Calculated properties

Cu₄Tl₃RbO₄ (space group Cm, #8)
functional: r2SCAN+U
shear modulus G: 11 GPa
E-modulus: 29 GPa

ReO₂ (space group Pbcn, #60)
functional: r²SCAN
shear modulus G: 168 GPa
E-modulus: 423 GPa

NbRaO₃ (space group P6₃/mmc, #194)
functional: r²SCAN
shear modulus G: 78 GPa
E-modulus: 199 GPa

Fe₄Mn₃V₂Si₃ (space group P3̄m1, #164)
functional: r²SCAN
shear modulus G: 163 GPa
E-modulus: 405 GPa

Al₂MgSiAs₄ (space group P4̄2m, #111)
functional: r²SCAN
shear modulus G: 38 GPa
E-modulus: 97 GPa

ZnNi4O5 (space group C2/m)
functional: r2SCAN+U
shear modulus G: 100 GPa
E-modulus: 258 GPa

AgSr₂LiB₂S₆ (space group P2₁/c, #14)
functional: r²SCAN
shear modulus G: 15 GPa
E-modulus: 40 GPa

GaLiGe₂N₄ (space group I4̄, #82)
functional: r²SCAN
shear modulus G: 103 GPa
E-modulus: 257 GPa

YB₂C₂ (space group P4/mbm, #127)
functional: r²SCAN
shear modulus G: 131 GPa
E-modulus: 317 GPa
experiment: shear modulus = 87 GPa (polycrystal), Young's modulus = 207 GPa (polycrystal)

NiCo₆Fe (space group Fm3̄m, #225)
functional: r²SCAN
shear modulus G: 95 GPa
E-modulus: 248 GPa

YLa₃Sb₄Te₄ (space group Pm, #6)
functional: r2SCAN+rVV10
shear modulus G: 34 GPa
E-modulus: 87 GPa

NiO (space group Fm3̄m, #225)
functional: r2SCAN+U+rVV10
shear modulus G: 110 GPa
E-modulus: 283 GPa
experiment: shear modulus = 90.8 GPa (at 298 K, from the elastic constants), Young's modulus = 231.9 GPa (single crystal, 298 K)

Ba11InSb3As6 (space group Iba2)
functional: r²SCAN
shear modulus G: 17 GPa
E-modulus: 43 GPa

Au₃Fe₄CuO₈ (space group R3̄m, #166)
functional: r2SCAN+U
shear modulus G: 53 GPa
E-modulus: 143 GPa

Pd4Zn2As (space group P4/mmm)
functional: r²SCAN
shear modulus G: 42 GPa
E-modulus: 115 GPa

V₂NiLi₆O₆F₃ (space group P3̄1m, #162)
functional: r2SCAN+U
shear modulus G: 70 GPa
E-modulus: 174 GPa

Rb₂GeH₂ (space group P1̄, #2)
functional: r²SCAN
shear modulus G: 3 GPa
E-modulus: 8 GPa

cinnabar-type HgSe
functional: r²SCAN
shear modulus G: 11 GPa
E-modulus: 26 GPa
experiment: HgSe (F-43m): shear modulus = 14.8 GPa (isotropic average of measured elastic constants)

Sr₂C₁₂HF (space group P6̄m2, #187)
functional: r²SCAN
shear modulus G: 91 GPa
E-modulus: 225 GPa

PbHfLuC (space group P6₃mc, #186)
functional: PBEsol
shear modulus G: 75 GPa
E-modulus: 184 GPa

PtGeTe (space group Pca2₁, #29)
functional: PBEsol
shear modulus G: 68 GPa
E-modulus: 174 GPa

Sn₄Ba₇Sb₃O₂₁ (space group R3̄m, #166)
functional: r2SCAN+rVV10
shear modulus G: 92 GPa
E-modulus: 230 GPa

T′-Ni₃La₄O₈
functional: r2SCAN+U
shear modulus G: 60 GPa
E-modulus: 159 GPa

LiO (space group C2/m)
functional: r²SCAN
shear modulus G: 24 GPa
E-modulus: 64 GPa